DFT results

Calculations on Lu2ScAuO6 in P-1 (fixed Lu2ScCuO6 cell) with HSE06 yield an onset of strong absorption (10 per μm) of 4.322 eV, a reflectance at 589 nm of 13.94 %, a refractive index at 589 nm of 2.192, an extinction coefficient at 589 nm of 0.000, a refractive index at 193 nm of 2.400 and an extinction coefficient at 193 nm of 0.373.

With r2SCAN, we obtain for MgAsP in C222 an onset of strong absorption (10 per μm) of 2.366 eV, a reflectance at 589 nm of 33.09 %, a refractive index at 589 nm of 3.701, an extinction coefficient at 589 nm of 0.159, a refractive index at 193 nm of 1.589 and an extinction coefficient at 193 nm of 2.549.

With PBEsol, we obtain for Y4C3 in I-43d (under 1.5 GPa) an onset of strong absorption (10 per μm) of 1.267 eV, a reflectance at 589 nm of 47.55 %, a refractive index at 589 nm of 3.854, an extinction coefficient at 589 nm of 2.415, a refractive index at 193 nm of 1.962 and an extinction coefficient at 193 nm of 1.923.

Calculations on CsKSe in P4/nmm (on the lattice of CsTlSe) with rMS-RPBEl yield an onset of strong absorption (10 per μm) of 3.589 eV, a reflectance at 589 nm of 11.39 %, a refractive index at 589 nm of 2.019, an extinction coefficient at 589 nm of 0.000, a refractive index at 193 nm of 1.233 and an extinction coefficient at 193 nm of 0.968.

Calculations on modified spinel Mg2SiO4 (under 5 GPa) with PBEsol yield an onset of strong absorption (10 per μm) of 6.423 eV, a reflectance at 589 nm of 7.733 %, a refractive index at 589 nm of 1.770, an extinction coefficient at 589 nm of 0.000, a refractive index at 193 nm of 2.046 and an extinction coefficient at 193 nm of 0.153. Measurements on Mg2SiO4 (β, Imma) at ambient pressure find a refractive index of 1.702 (polycrystal, at 589 nm, mean index, very fine-grained pseudo-isotropic sample).

With BEEF-vdW, we obtain for tetragonal InTe (+1.6% [001] uniaxial strain) an onset of strong absorption (10 per μm) of 1.593 eV, a reflectance at 589 nm of 47.55 %, a refractive index at 589 nm of 4.756, an extinction coefficient at 589 nm of 1.773, a refractive index at 193 nm of 0.832 and an extinction coefficient at 193 nm of 1.928.

With B1WC, we obtain for Cs5AuO2S in P4/mmm an onset of strong absorption (10 per μm) of 3.714 eV, a reflectance at 589 nm of 9.243 %, a refractive index at 589 nm of 1.874, an extinction coefficient at 589 nm of 0.000, a refractive index at 193 nm of 1.749 and an extinction coefficient at 193 nm of 0.942.

Calculations on As2SSe2 in C2/m (at 0.5 GPa) with HSE06+D3(BJ) (remark: doubtful) yield an onset of strong absorption (10 per μm) of 1.536 eV.

With MN15-L, we obtain for Y2ScAlO6 in R-3 an onset of strong absorption (10 per μm) of 6.235 eV, a reflectance at 589 nm of 11.31 %, a refractive index at 589 nm of 2.013, an extinction coefficient at 589 nm of 0.000, a refractive index at 193 nm of 3.004 and an extinction coefficient at 193 nm of 0.336.

Calculations on Sr2Ca2AsBiO in I4mm (under biaxial strain of +3% in the (110) plane) with HSE06 yield an onset of strong absorption (10 per μm) of 2.509 eV, a reflectance at 589 nm of 27.87 %, a refractive index at 589 nm of 3.224, a refractive index at 193 nm of 1.302 and an extinction coefficient at 193 nm of 1.794.

Calculations on SrTaNO2 in Pmc21 (-1% uniaxial strain along [010]) with TASK yield an onset of strong absorption (10 per μm) of 3.604 eV, a reflectance at 589 nm of 17.83 %, a refractive index at 589 nm of 2.462, an extinction coefficient at 589 nm of 0.006, a refractive index at 193 nm of 2.282 and an extinction coefficient at 193 nm of 1.048.

Calculations on K2Li2TiSe4 in C222 with r2SCAN yield an onset of strong absorption (10 per μm) of 2.748 eV, a reflectance at 589 nm of 18.31 %, a refractive index at 589 nm of 2.496, an extinction coefficient at 589 nm of 0.013, a refractive index at 193 nm of 2.121 and an extinction coefficient at 193 nm of 0.843.

Calculations on Ag2CaSiS4 in Pmn21 (under biaxial strain of -1.5% in the (001) plane) with HSE06 yield an onset of strong absorption (10 per μm) of 4.149 eV, a reflectance at 589 nm of 16.20 %, a refractive index at 589 nm of 2.347, an extinction coefficient at 589 nm of 0.000, a refractive index at 193 nm of 2.245 and an extinction coefficient at 193 nm of 1.331.

With MVS, we obtain for Kr in Im-3m an onset of strong absorption (10 per μm) of 9.598 eV, a reflectance at 589 nm of 2.160 %, a refractive index at 589 nm of 1.345, an extinction coefficient at 589 nm of 0.000, a refractive index at 193 nm of 1.415 and an extinction coefficient at 193 nm of 0.000. When Kr (solid, Fm-3m) is measured, the refractive index is 1.346 (at 546.1 nm, solid at the triple point).

Calculations on zincblende MgTe (-4.5% [111] uniaxial strain) with PBEsol yield an onset of strong absorption (10 per μm) of 3.426 eV, a reflectance at 589 nm of 21.84 %, a refractive index at 589 nm of 2.755, an extinction coefficient at 589 nm of 0.007, a refractive index at 193 nm of 1.468 and an extinction coefficient at 193 nm of 2.478.

With GW (G₀W₀@HSE06), we obtain for andalusite (Al2SiO5) an onset of strong absorption (10 per μm) of 9.893 eV, a reflectance at 589 nm of 4.521 %, a refractive index at 589 nm of 1.540, an extinction coefficient at 589 nm of 0.000, a refractive index at 193 nm of 1.621 and an extinction coefficient at 193 nm of 0.000. As measured, Al2SiO5 (Pnnm) has a refractive index of 1.639 (andalusite).

With r2SCAN, we obtain for CsIH6 in R-3m an onset of strong absorption (10 per μm) of 2.146 eV, a reflectance at 589 nm of 30.90 %, a refractive index at 589 nm of 3.463, an extinction coefficient at 589 nm of 0.356, a refractive index at 193 nm of 0.614 and an extinction coefficient at 193 nm of 0.927.

Calculations on 2H beta-GaSe (-1% [0001] uniaxial strain) with LDA yield an onset of strong absorption (10 per μm) of 2.633 eV, a reflectance at 589 nm of 29.38 %, a refractive index at 589 nm of 3.361, an extinction coefficient at 589 nm of 0.136, a refractive index at 193 nm of 2.175 and an extinction coefficient at 193 nm of 2.279. Measurements on unstrained GaSe (phase not stated) find a refractive index of 2.94 (at 589 nm).

With evGW0@r²SCAN, we obtain for α-YSF an onset of strong absorption (10 per μm) of 4.776 eV, a reflectance at 589 nm of 16.67 %, a refractive index at 589 nm of 2.380, an extinction coefficient at 589 nm of 0.000, a refractive index at 193 nm of 3.073 and an extinction coefficient at 193 nm of 1.074.

Calculations on LuCuO3 in Pbcm (strained +0.75% in shear between [010] and [001]) with PBEsol yield an onset of strong absorption (10 per μm) of 1.276 eV, a reflectance at 589 nm of 33.15 %, a refractive index at 589 nm of 2.287, an extinction coefficient at 589 nm of 1.697, a refractive index at 193 nm of 2.147 and an extinction coefficient at 193 nm of 0.680.

Calculations on TeSe3O8 in Pm (+1% [010] uniaxial strain) with HSE06+D3(BJ) yield an onset of strong absorption (10 per μm) of 5.166 eV, a reflectance at 589 nm of 12.38 %, a refractive index at 589 nm of 2.086, an extinction coefficient at 589 nm of 0.000, a refractive index at 193 nm of 2.509 and an extinction coefficient at 193 nm of 1.255.

With PBEsol, we obtain for In4GaB2P7 in Imm2 (under biaxial strain of +3% in the (010) plane) an onset of strong absorption (10 per μm) of 1.869 eV, a reflectance at 589 nm of 40.89 %, a refractive index at 589 nm of 4.389, an extinction coefficient at 589 nm of 0.812, a refractive index at 193 nm of 1.192 and an extinction coefficient at 193 nm of 2.508.

Calculations on BaF2 in P63/mmc (under 4 GPa) with r2SCAN yield an onset of strong absorption (10 per μm) of 7.861 eV, a reflectance at 589 nm of 6.085 %, a refractive index at 589 nm of 1.655, an extinction coefficient at 589 nm of 0.000, a refractive index at 193 nm of 1.831 and an extinction coefficient at 193 nm of 0.000. In experiments on BaF2 (Fm-3m) at ambient pressure, the refractive index is 1.4759 (at 546 nm, 293 K).

With r²SCAN-L, we obtain for Ca3In2O6 in I4/mmm (under 12 GPa) an onset of strong absorption (10 per μm) of 4.434 eV, a reflectance at 589 nm of 12.75 %, a refractive index at 589 nm of 2.111, an extinction coefficient at 589 nm of 0.000, a refractive index at 193 nm of 2.553 and an extinction coefficient at 193 nm of 0.991.

Calculations on SrGe3Te4 in Pm (on the lattice of BaGe3Te4) with HSE06 yield an onset of strong absorption (10 per μm) of 1.456 eV, a reflectance at 589 nm of 41.11 %, a refractive index at 589 nm of 3.977, an extinction coefficient at 589 nm of 1.498, a refractive index at 193 nm of 1.296 and an extinction coefficient at 193 nm of 2.092.

Calculations on beta-SrGeP2O8 (under biaxial strain of +2.4% in the (001) plane) with r2SCAN yield an onset of strong absorption (10 per μm) of 5.985 eV, a reflectance at 589 nm of 6.579 %, a refractive index at 589 nm of 1.690, an extinction coefficient at 589 nm of 0.000, a refractive index at 193 nm of 1.937 and an extinction coefficient at 193 nm of 0.183.

Calculations on AuCl3 in P21/c (under biaxial strain of +1.5% in the (001) plane) with r²SCAN+D3(BJ) yield an onset of strong absorption (10 per μm) of 1.899 eV, a reflectance at 589 nm of 27.58 %, a refractive index at 589 nm of 2.817, an extinction coefficient at 589 nm of 0.995, a refractive index at 193 nm of 1.710 and an extinction coefficient at 193 nm of 0.476.

With r²SCAN+D3(BJ), we obtain for HfS2 in P63/mmc (on the lattice of TiS2) an onset of strong absorption (10 per μm) of 1.440 eV, a reflectance at 589 nm of 33.63 %, a refractive index at 589 nm of 2.373, an extinction coefficient at 589 nm of 1.710, a refractive index at 193 nm of 2.709 and an extinction coefficient at 193 nm of 1.602. Experiment gives unstrained HfS2 (P-3m1) a refractive index of 2.49.

With HLE16, we obtain for delafossite AgAlO2 in R-3m (+1.5% uniaxial strain along [11-20], other dimensions held) an onset of strong absorption (10 per μm) of 3.709 eV, a reflectance at 589 nm of 12.37 %, a refractive index at 589 nm of 2.085, an extinction coefficient at 589 nm of 0.000, a refractive index at 193 nm of 1.217 and an extinction coefficient at 193 nm of 1.004.

Calculations on CaSn2S3 in P-3m1 (under 4.5 GPa) with PBEsol yield an onset of strong absorption (10 per μm) of 1.682 eV, a reflectance at 589 nm of 42.87 %, a refractive index at 589 nm of 4.614, an extinction coefficient at 589 nm of 0.888, a refractive index at 193 nm of 1.072 and an extinction coefficient at 193 nm of 2.073.

With HSE06+D3(BJ), we obtain for TiZr2S5Se in Cm (-2.25% biaxial strain in the (001) plane) an onset of strong absorption (10 per μm) of 1.893 eV, a reflectance at 589 nm of 38.84 %, a refractive index at 589 nm of 4.091, an extinction coefficient at 589 nm of 0.916, a refractive index at 193 nm of 2.290 and an extinction coefficient at 193 nm of 1.828.

With TPSSh, we obtain for Fr2KGaCl6 in Fm-3m an onset of strong absorption (10 per μm) of 5.450 eV, a reflectance at 589 nm of 7.121 %, a refractive index at 589 nm of 1.728, an extinction coefficient at 589 nm of 0.000, a refractive index at 193 nm of 1.975 and an extinction coefficient at 193 nm of 0.003.